Calculated properties

We ran GGA-PBEsol on NaLiV2O6 (space group C2/c) (+1% biaxial strain in the (001) plane) and found that its lattice constant a is 10.11 Å, its lattice constant b is 10.14 Å, its lattice constant c is 5.762 Å, its density is 2.765 g/cm³, its mean distance to the nearest neighbour is 1.781 Å and its shortest distance from V to its first shell of neighbours is 1.651 Å. As measured, NaLiV2O6 (C2/c) has a = 10.187, b = 9.074, c = 5.84 Å (on the paper's own axes).